DFT results

Task: estimate the r²SCAN+rVV10 result for Y2CoRu3 (R-3m).
Answer: formation energy -0.25 eV atom⁻¹

Q: What does r²SCAN+U give for α-chromium(III) oxide?
A: The max. atomic moment is 2.40 μB, the magnetisation μ0M is 0.00 T and the lowest energy among non-FM spin configurations, referenced to FM is -46.1 meV per magnetic atom.
In the lab, it shows an ordered moment of 2.48 μB (for Cr, spherical neutron polarimetry).

Q: What does HSEsol give for Cu3SnP7 (P21/m)?
A: The average volume per atom is 17.2 Å^3/atom.

Task: estimate the the study of adsorption in HSE06 (starting from r²SCAN's structures) result for the Ti5In2Sb(100) surface (I4/mcm).
Answer: ΔE_H* (HSE06) -0.687 eV

Q: What does r2SCAN give for TaRu3 (Pm-3m)?
A: The theoretical density is 13.86 g/cm^3, the ΔE vs. competing phases is 66 meV/atom, the cohesive energy of the solid is 6.89 eV atom⁻¹ and the electronic density of states at the Fermi level N(EF) is 1.02 per eV per atom.

Task: estimate the r²SCAN+rVV10 result for Cs3ZnBr5 (I4/mcm).
Answer: average volume per atom 37.7 Å^3/atom

Task: estimate the r2SCAN result for the (0001) surface of Mg5Pd2 (P63/mmc).
Answer: surface formation energy 0.88 J m⁻²

Q: What does r2SCAN give for the CaBe8Cd7Sn16P32(110) surface (P-4)?
A: The surface formation energy is 0.78 J m⁻².

Q: What does HSE06 with spin-orbit coupling give for AgIn2AsS2 (I-4m2)?
A: The ΔEg (smallest vertical gap minus band gap, HSE06 with SOC) is 0.00 eV and the HSE06 energy gap without minus with spin-orbit interaction is 0.03 eV.

Q: What does HSE06 give for barium squarate (I4/mcm)?
A: The average volume per atom is 14.1 Å^3/atom.
When it is measured, the volume is 13.94 Å³/atom (diffraction).

Q: What does an estimate of Ce³⁺'s light (PBEsol ΔSCF and a learned potential's force constants, scaled to measurement) give for calcite CaCO3 (R-3c)?
A: The predicted energy of the 5d–4f luminescence of Ce³⁺ is 3.52 eV.

Task: estimate the r2SCAN result for open-framework silicon (Si24) (Cmcm).
Answer: elongation of the crystal's equilibrium form 1.15, Wulff shape flatness 1.06, relative area of the most exposed facet family in the Wulff construction 23 %, area-weighted mean surface energy from the Wulff construction 1.288 J m⁻², formation energy E_f of 5 nm NPs 0.329 eV atom⁻¹ and ECS sphericity 0.96
Measurements on Si (Fd-3m) find a surface energy of 1.23 J/m² ({111} implied).

Task: estimate the LDA result for B20 cobalt monosilicide (P213).
Answer: average volume per atom 10.3 Å^3/atom

Task: estimate the r2SCAN result for ScHf (Pmma).
Answer: net spin moment 0.00 μ_B/atom

Q: What does r2SCAN give for Sr3InAs3 (Cmce)?
A: The theoretical density is 4.66 g/cm^3, the ΔE vs. competing phases is 42 meV/atom and the cohesive energy of the solid is 3.51 eV atom⁻¹.

Q: What does r2SCAN give for the TaWSi4(103) surface (P4/mmm)?
A: The work function Φ is 4.36 eV.

Task: estimate the r2SCAN result for Fe5Ni6Si (C2/m).
Answer: net spin moment 1.50 μ_B/atom

Task: estimate the r²SCAN+U ΔSCF, scaled to measurement result for strontium magnesium pyrophosphate (P21/c).
Answer: estimated position of the lowest-energy 4f–5d absorption of trivalent cerium 4.32 eV

Q: What does r2SCAN give for the (110) surface of FeCuAl (P4/nmm)?
A: The r2SCAN-calculated adsorption energy E_ads for OH is -0.93 eV, the r2SCAN-calculated adsorption energy E_ads for OOH is 2.96 eV and the OH adsorption energy minus OOH adsorption energy with the r2SCAN meta-GGA functional is -3.891 eV.

Task: estimate the r²SCAN+rVV10 result for Ti6O (P-31m).
Answer: formation energy -0.89 eV atom⁻¹

Q: What does r2SCAN give for lithium calcium aluminum fluoride (P-31c)?
A: The K0 is 75 GPa.

Q: What does r2SCAN give for PbGa8Si7O28 (P1)?
A: The net spin moment is 0.00 μ_B/atom.

Q: What does r²SCAN+rVV10 give for LaMg7 (Immm)?
A: The formation energy is -0.04 eV atom⁻¹.

Task: estimate the r2SCAN result for Mg16Ag23Zn8 (P2) (no spin).
Answer: average volume per atom 17.3 Å^3/atom

Q: What does r2SCAN give for Sr3CrN4 (Pbca)?
A: The net spin moment is 0.00 μ_B/atom.

Task: estimate the r2SCAN result for TiOsGe (Ima2).
Answer: formation energy -0.58 eV atom⁻¹

Q: What does r2SCAN give for Cu2SiS3 (Cmc21) (gap: HSE06, wavelength: 589, thickness: 500)?
A: The theoretical EP at the smallest direct gap is 0.12 eV.

Q: What does r2SCAN give for Pd5TlSe (P4/mmm)?
A: The theoretical density is 11.47 g/cm^3, the ΔE vs. competing phases is 3 meV/atom, the cohesive energy of the solid is 3.85 eV atom⁻¹ and the electronic density of states at the Fermi level N(EF) is 0.45 per eV per atom.

Task: estimate the r2SCAN result for orthorhombic zinc monoarsenide.
Answer: theoretical density 6.00 g/cm^3, ΔE vs. competing phases 23 meV/atom and cohesive energy of the solid 2.36 eV atom⁻¹

Task: estimate the PBEsol result for a neutral Ga-site vacancy in CuPt-ordered GaAlAs2 (gallium chemical potential at its upper limit).
Answer: ΔEf 3.51 eV

Q: What does the study of a defect (r²SCAN+rVV10, against HSE06's band edges) give for a F interstitial defect in In7Te10 (R32)?
A: The defect formation energy E_f (EF at midgap, most favorable chemical potentials) is 0.56 eV and the ΔEf of the interstitial (EF at mid-gap, μ of the pure element) is -3.00 eV.

Task: estimate the r2SCAN result for FeCo4 (R-3m).
Answer: theoretical density 8.69 g/cm^3, ΔE vs. competing phases 8 meV/atom, cohesive energy of the solid 4.77 eV atom⁻¹ and electronic density of states at the Fermi level N(EF) 0.72 per eV per atom